With PET-OMat-S (machine-learned potential), we obtain for Al2Cu2NiRhTa2 in P-4m2 a shear modulus (VRH average) of 49.67 GPa, an E_Hill of 136.3 GPa, a single-crystal elastic constant C11 of 261.3 GPa, a single-crystal elastic constant C12 of 105.6 GPa, a single-crystal elastic constant C13 of 163.6 GPa and a single-crystal elastic constant C33 of 212.3 GPa. With SevenNet-0 (machine-learned potential), we obtain for Ga2CuLiSeS3 in P1 a shear modulus (VRH average) of 22.88 GPa, an E_Hill of 59.75 GPa, a largest normal-mode wavenumber at the simulation cell's Brillouin-zone center of 345.3 cm⁻¹, a ΔH_mix relative to LiCuGa2Se4 (I-4) and LiCuGa2S4 (I-4) of 3.941 meV per atom, a Poisson's ratio (Hill) of 0.306 and a longitudinal wave velocity of the polycrystalline aggregate of 4.574 km/s. With PET-OMat-S (machine-learned potential), we obtain for Mo3Ta3Sb2 in R32 a shear modulus (VRH average) of 95.11 GPa, an E_Hill of 244.9 GPa, a single-crystal elastic constant C11 of 319.4 GPa, a single-crystal elastic constant C12 of 124.9 GPa, a single-crystal elastic constant C13 of 133.6 GPa and a single-crystal elastic constant C33 of 306.9 GPa. Calculations on Cd6Se3TeS2 in P31m with Stillinger-Weber (force field) yield a shear modulus (VRH average) of 31.79 GPa, an E_Hill of 79.69 GPa, a largest normal-mode wavenumber at the simulation cell's Brillouin-zone center of 356.4 cm⁻¹, a ΔH_mix relative to Cd2SeTe (P3m1) and Cd2SeS (P3m1) of -1.950 meV per atom, a Poisson's ratio (Hill) of 0.254 and a longitudinal wave velocity of the polycrystalline aggregate of 4.175 km/s. With DFT (PBEsol), we obtain for InTaHf2C in P4/mmm a shear modulus (VRH average) of 70.04 GPa, an E_Hill of 184.7 GPa, a single-crystal elastic constant C11 of 274.0 GPa, a single-crystal elastic constant C12 of 102.2 GPa, a single-crystal elastic constant C13 of 99.71 GPa and a single-crystal elastic constant C33 of 390.7 GPa. Calculations on wurtzite BeO in P6_3mc with DFT (PBEsol) yield a shear modulus (VRH average) of 154.1 GPa, an E_Hill of 373.8 GPa, a relative energy E_rel (reference: P42/mnm structure) of -19.12 meV per atom, a Poisson's ratio (Hill) of 0.213 and a longitudinal wave velocity of the polycrystalline aggregate of 11.84 km/s. When BeO (P63mc) is measured, the shear modulus is 168 GPa (isotropic average of measured elastic constants), the Young's modulus is 380 GPa (reference value at or below room temperature), the Poisson's ratio is 0.26 (ceramic, 99.5% BeO) and the longitudinal speed of sound is 11636 m/s (ceramic, 99.5% pure, density 2.86 g/cm3, goniometric acoustic velocity). With DFT (PBEsol), we obtain for PbLaSbO6 in P312 a shear modulus (VRH average) of 48.68 GPa, an E_Hill of 129.4 GPa, a single-crystal elastic constant C11 of 223.4 GPa, a single-crystal elastic constant C12 of 123.4 GPa and a single-crystal elastic constant C13 of 89.33 GPa. Calculations on Pd3Si in C2/m with PET-MAD-S 1.6 (machine-learned potential) yield a shear modulus (VRH average) of 46.50 GPa, an E_Hill of 126.3 GPa, a largest normal-mode wavenumber at the simulation cell's Brillouin-zone center of 358.6 cm⁻¹, a Poisson's ratio (Hill) of 0.358, a longitudinal wave velocity of the polycrystalline aggregate of 4.596 km/s and a S-wave velocity of the polycrystalline material of 2.158 km/s. Calculations on Cd6S4TeSe in Cm with PET-OMAD-S (machine-learned potential) yield a shear modulus (VRH average) of 15.83 GPa, an E_Hill of 43.30 GPa, a largest normal-mode wavenumber at the simulation cell's Brillouin-zone center of 286.4 cm⁻¹, a ΔH_mix relative to Cd3S2Se (Cmc21) and Cd3S2Te (Cmc21) of 2.404 meV per atom, a Poisson's ratio (Hill) of 0.367 and a longitudinal wave velocity of the polycrystalline aggregate of 3.798 km/s. With PET-MAD-S 1.6+D3(BJ) (machine-learned potential), we obtain for Sc2Cl2I3Br in P1 a shear modulus (VRH average) of 6.72 GPa, an E_Hill of 16.97 GPa, a largest normal-mode wavenumber at the simulation cell's Brillouin-zone center of 314.0 cm⁻¹, a ΔH_mix relative to ScClI2 (C2/m) and ScClBr2 (C2/m) of 2.947 meV per atom and a Poisson's ratio (Hill) of 0.264. With MACE-MPA-0 (machine-learned potential), we obtain for VWRhPd in Pmmm a shear modulus (VRH average) of 105.4 GPa, an E_Hill of 274.8 GPa, a Poisson's ratio (Hill) of 0.304, a longitudinal wave velocity of the polycrystalline aggregate of 5.428 km/s, a S-wave velocity of the polycrystalline material of 2.882 km/s and a θD from the mean sound velocity of 393.0 K. With PET-OMat-S (machine-learned potential), we obtain for Cu2ScMg in P6_3/mmc a shear modulus (VRH average) of 28.27 GPa, an E_Hill of 75.60 GPa, a single-crystal elastic constant C11 of 112.2 GPa, a single-crystal elastic constant C12 of 62.37 GPa, a single-crystal elastic constant C13 of 50.96 GPa and a single-crystal elastic constant C33 of 143.4 GPa. With PET-OMat-S (machine-learned potential), we obtain for NiCo3GeSi3 in R3 a shear modulus (VRH average) of 89.52 GPa, an E_Hill of 232.2 GPa, a single-crystal elastic constant C11 of 319.5 GPa, a single-crystal elastic constant C12 of 128.3 GPa, a single-crystal elastic constant C13 of 126.9 GPa and a single-crystal elastic constant C33 of 310.6 GPa. Calculations on Al4PAs3 in Amm2 with PET-OMAD-S (machine-learned potential) yield a shear modulus (VRH average) of 37.17 GPa, an E_Hill of 94.91 GPa, a Poisson's ratio (Hill) of 0.277, a HV (empirical estimate) of 5.613 GPa, a longitudinal wave velocity of the polycrystalline aggregate of 5.957 km/s and a S-wave velocity of the polycrystalline material of 3.310 km/s. Calculations on NiTiSi in P6_3mc with PET-OMat-S (machine-learned potential) yield a shear modulus (VRH average) of 91.58 GPa, an E_Hill of 231.2 GPa, a single-crystal elastic constant C11 of 309.5 GPa, a single-crystal elastic constant C12 of 117.7 GPa, a single-crystal elastic constant C13 of 109.2 GPa and a single-crystal elastic constant C33 of 202.6 GPa. Calculations on ZnIr2Sc3 in P4/mmm with HSE06 hybrid DFT yield a shear modulus (VRH average) of 83.82 GPa, an E_Hill of 207.1 GPa, a single-crystal elastic constant C11 of 257.4 GPa, a single-crystal elastic constant C12 of 63.96 GPa, a single-crystal elastic constant C13 of 88.90 GPa and a single-crystal elastic constant C33 of 183.3 GPa.